* Li$_5$Lu$_3$HfPt$_{12}$Be$_{49}$Zn$_2$ [Pmm2, No. 25]: r2SCAN meta-GGA V/N 10 A^3/atom
* YTc$_2$ [P4$_1$2$_1$2, No. 92]: r2SCAN meta-GGA V/N 18 A^3/atom [measured: YTc2 (P63/mmc): volume 18.43 Å³/atom (diffraction)]
* Y9Sn4Se10 [Cm]: r2SCAN meta-GGA V/N 26 A^3/atom
* Ra$_2$CaWO$_6$ [Fm$\bar{3}$m, No. 225]: r²SCAN+U V/N 15 A^3/atom
* Bi$_4$Ge$_3$Se$_6$S$_6$ [R3c, No. 161]: r2SCAN meta-GGA V/N 26 A^3/atom
* rock-salt lanthanum nitride [Fm$\bar{3}$m, No. 225]: r2SCAN meta-GGA V/N 19 A^3/atom [measured: volume 18.62 Å³/atom (diffraction)]
* HfTiCrC$_3$ [P$\bar{6}$m2, No. 187]: r2SCAN meta-GGA V/N 10 A^3/atom
* ZnAlGe$_5$P$_3$ [Imm2, No. 44]: r2SCAN meta-GGA V/N 21 A^3/atom
* GaAl$_4$As$_5$ [R3m, No. 160]: r2SCAN meta-GGA V/N 23 A^3/atom
* LiCaMgSbTe [P3m1, No. 156]: r2SCAN meta-GGA V/N 28 A^3/atom
* Mg$_2$TaAlB$_8$ [P6/mmm, No. 191]: r2SCAN meta-GGA V/N 9 A^3/atom
* CaIrSi$_3$ [I4mm, No. 107]: r2SCAN meta-GGA V/N 17 A^3/atom